First-principles data

We ran LAK on C40 WAl$_2$ and found that its V/N is 15.4 A^3/atom. We ran r²SCAN on rhombohedral Au$_4$In$_3$Sn$_3$Sb$_2$ (R3m) and found that its V/N is 25.1 A^3/atom. When tetragonal BaCo$_6$As$_2$ (P4/mmm) is calculated with SevenNet-0 (machine-learned potential), the V/N is 15.6 A^3/atom. We ran SevenNet-0 (machine-learned potential) on trigonal Ti$_6$O (P-31c) (+3.6% biaxial strain in the (10-10) plane) and found that its V/N is 15.7 A^3/atom. Experiment gives unstrained Ti6O (P-31c) a volume of 15.49 Å³/atom (diffraction).